First-principles data

We ran EAM (force field) on NiCu2Pt (F-43m) and found that its volume per atom is 12 Å³ per atom. When monteponite (CdO) is calculated with PBE, the volume per atom is 13 Å³ per atom. Measurements on CdO (Fm-3m) find a volume of 12.95 Å³/atom (diffraction).